Calculated properties

magnesium cyanamide (space group R-3m), +2% strain applied along the [0001] axis; DFT (r2SCAN) (remark: doubtful); lattice thermal conductivity (κxx + κyy + κzz)/3 at 300 K: 26.93 W/(m K); c-axis phonon thermal conductivity κph at T = 300 K: 32.32 W/(m K); mean κ_lat of the monoisotopic crystal at T = 300 K: 28.12 W/(m K)
ordered Mg0.75Cd0.25Te (space group P-43m); DFT-PBEsol; lattice thermal conductivity (κxx + κyy + κzz)/3 at 300 K: 5.506 W/(m K); mean κ_lat of the monoisotopic crystal at T = 300 K: 5.609 W/(m K)
boron monosulfide (space group P-3m1); PET-MAD-S 1.6+D3(BJ) (machine-learned potential); lattice thermal conductivity (κxx + κyy + κzz)/3 at 300 K: 138.7 W/(m K); κL (⊥ c, 300 K): 201.3 W/(m K); c-axis phonon thermal conductivity κph at T = 300 K: 13.60 W/(m K); mean κ_lat of the monoisotopic crystal at T = 300 K: 154.6 W/(m K)
2H-SiC (space group P63mc), -0.5% uniaxial strain along [11-20]; PET-MAD-S 1.6 (machine-learned potential); lattice thermal conductivity (κxx + κyy + κzz)/3 at 300 K: 458.7 W/(m K); κL (⊥ c, 300 K): 481.5 W/(m K); c-axis phonon thermal conductivity κph at T = 300 K: 413.2 W/(m K); mean κ_lat of the monoisotopic crystal at T = 300 K: 505.8 W/(m K); vs observed: unstrained SiC (4H, P63mc): thermal conductivity = 345 W/(m K) (single crystal, along c, 300 K, semi-insulating); unstrained SiC (6H, P63mc): thermal conductivity = 4.9 W/(cm K), or 490 W/(m K) (298 K); unstrained SiC (hexagonal α, P63mc): thermal conductivity = 490 W/(m K) (single crystal, in the basal plane, 298 K)
zinc-blende mercury selenide (space group F-43m); DFT-PBEsol; lattice thermal conductivity (κxx + κyy + κzz)/3 at 300 K: 1.635 W/(m K); mean κ_lat of the monoisotopic crystal at T = 300 K: 1.640 W/(m K); vs observed: thermal conductivity = 0.01 W/(cm K) (300 K, lattice part)
gamma-indium monoselenide (space group R3m); PET-OMat-S+D3(BJ) (machine-learned potential); lattice thermal conductivity (κxx + κyy + κzz)/3 at 300 K: 6.681 W/(m K); κL (⊥ c, 300 K): 9.297 W/(m K); c-axis phonon thermal conductivity κph at T = 300 K: 1.449 W/(m K); mean κ_lat of the monoisotopic crystal at T = 300 K: 6.792 W/(m K); vs observed: thermal conductivity = 8.5 W/(m K) (γ, in the basal plane), thermal conductivity = 10.42 W/(m K) (γ, in the basal plane), thermal conductivity = 0.76 W/(m K) (along c, 295 K, time-domain thermoreflectance)
CuScO2 (space group C2/m); PET-MAD-S 1.6 (machine-learned potential); lattice thermal conductivity (κxx + κyy + κzz)/3 at 300 K: 30.02 W/(m K); mean κ_lat of the monoisotopic crystal at T = 300 K: 30.66 W/(m K)
NbFeSb (space group F-43m); PET-OMat-S (machine-learned potential); lattice thermal conductivity (κxx + κyy + κzz)/3 at 300 K: 24.91 W/(m K); mean κ_lat of the monoisotopic crystal at T = 300 K: 25.14 W/(m K); vs observed: thermal conductivity = 14 W/(m K) (polycrystal, 295 K, laser flash)
lanthanum yttrium oxide (space group P3m1); PET-OMat-S (machine-learned potential); lattice thermal conductivity (κxx + κyy + κzz)/3 at 300 K: 3.380 W/(m K); κL (⊥ c, 300 K): 3.307 W/(m K); c-axis phonon thermal conductivity κph at T = 300 K: 3.527 W/(m K); mean κ_lat of the monoisotopic crystal at T = 300 K: 3.381 W/(m K)
ordered AlP0.5Sb0.5 (space group Pmc21), biaxial ε∥ = -0.5%, (001) plane; PET-OMat-S+D3(BJ) (machine-learned potential); lattice thermal conductivity (κxx + κyy + κzz)/3 at 300 K: 23.88 W/(m K); mean κ_lat of the monoisotopic crystal at T = 300 K: 24.20 W/(m K)
wurtzite AlP (space group P63mc), -0.8% biaxial strain in the (0001) plane; PET-OMat-S (machine-learned potential); lattice thermal conductivity (κxx + κyy + κzz)/3 at 300 K: 80.08 W/(m K); κL (⊥ c, 300 K): 80.89 W/(m K); c-axis phonon thermal conductivity κph at T = 300 K: 78.45 W/(m K); mean κ_lat of the monoisotopic crystal at T = 300 K: 80.08 W/(m K); vs observed: unstrained AlP (sphalerite, F-43m): thermal conductivity = 92 W/(m K) (300 K); unstrained AlP (zincblende, F-43m): thermal conductivity = 0.9 W/(cm K), thermal conductivity = 90 W/(m K) (298 K)
Hg2SSe (space group I-42d); DFT-PBEsol (remark: doubtful); lattice thermal conductivity (κxx + κyy + κzz)/3 at 300 K: 1.038 W/(m K); c-axis phonon thermal conductivity κph at T = 300 K: 1.052 W/(m K); mean κ_lat of the monoisotopic crystal at T = 300 K: 1.040 W/(m K)